{"formula": "monoclinic Rb4Cd2WO2F10", "sg": "Pm", "xc": "r2SCAN+rVV10", "volume [Å³ per atom]": 17.5}
{"formula": "Sr2NdCu2O7", "sg": "I4/mmm", "xc": "r2SCAN", "volume [Å³ per atom]": 12.1}
{"formula": "trigonal MgF2", "sg": "P-31m", "lab value": "MgF2 (P42/mnm): volume = 10.88 Å³/atom (diffraction)", "xc": "HSEsol", "volume [Å³ per atom]": 10.5}
{"formula": "trigonal Co5Rh6Ge", "sg": "P-3m1", "xc": "r2SCAN", "volume [Å³ per atom]": 12.8}
{"formula": "SrSc2S4", "sg": "Cmcm", "lab value": "SrSc2S4 (Pnma): volume = 21.44 Å³/atom (diffraction)", "xc": "r2SCAN", "volume [Å³ per atom]": 21.7}
{"formula": "orthorhombic PbTi2O5", "sg": "Pmmn", "xc": "r2SCANh", "volume [Å³ per atom]": 13.7}
{"formula": "tetragonal Rb2MgSnO4", "sg": "I-4", "xc": "HSE06", "volume [Å³ per atom]": 18.4}
{"formula": "trigonal Ca9Y2O12", "sg": "P-3m1", "xc": "HSE06", "volume [Å³ per atom]": 14.5}
{"formula": "cubic PdAs3", "sg": "Im-3", "xc": "r2SCAN", "volume [Å³ per atom]": 20.5}
{"formula": "orthorhombic BiMg2VO6", "sg": "Cmcm", "xc": "r2SCAN+rVV10", "volume [Å³ per atom]": 13.1}
{"formula": "Li2YON", "sg": "P3m1", "xc": "r2SCAN", "volume [Å³ per atom]": 11.1}
{"formula": "CsLa3Ir3Si10", "sg": "Amm2", "xc": "r2SCAN", "volume [Å³ per atom]": 20.2}
{"formula": "triclinic Li2Si6O13", "sg": "P-1", "xc": "r2SCAN", "volume [Å³ per atom]": 12.8}
{"formula": "monoclinic Y2Bi2O", "sg": "C2/m", "xc": "r2SCAN+rVV10", "volume [Å³ per atom]": 25.5}
{"formula": "cubic La3In2Al3O12", "sg": "Ia-3d", "xc": "r2SCAN", "volume [Å³ per atom]": 13.2}
{"formula": "Ba2Pb4(OH)2S5", "sg": "R-3m", "xc": "vdW-DF3-opt2", "volume [Å³ per atom]": 23.3}
{"formula": "monoclinic SnSiO3", "sg": "P2_1/c", "xc": "HSE06", "volume [Å³ per atom]": 16.1}
{"formula": "3C-SiC", "sg": "F-43m", "lab value": "volume = 10.35 Å³/atom (diffraction)", "xc": "r2SCAN+rVV10", "volume [Å³ per atom]": 10.3}
{"formula": "orthorhombic Pd15Se2", "sg": "Pmmm", "xc": "r2SCAN", "volume [Å³ per atom]": 16.4}
{"formula": "rhombohedral MgSc2AlO5F", "sg": "R3m", "xc": "HSE06+D3", "volume [Å³ per atom]": 10.6}
{"formula": "tetragonal ScTaO4", "sg": "P-42_1m", "xc": "r2SCAN", "volume [Å³ per atom]": 11.8}
{"formula": "trigonal Li12Ag12Cu10Se3I32", "sg": "P3", "xc": "r2SCAN+rVV10", "volume [Å³ per atom]": 31.0}
{"formula": "rhombohedral Ba2TaSbO6", "sg": "R3", "xc": "r2SCAN", "volume [Å³ per atom]": 16.2}
{"formula": "tetragonal GeV2O7", "sg": "P-42_1m", "xc": "r2SCAN", "volume [Å³ per atom]": 14.6}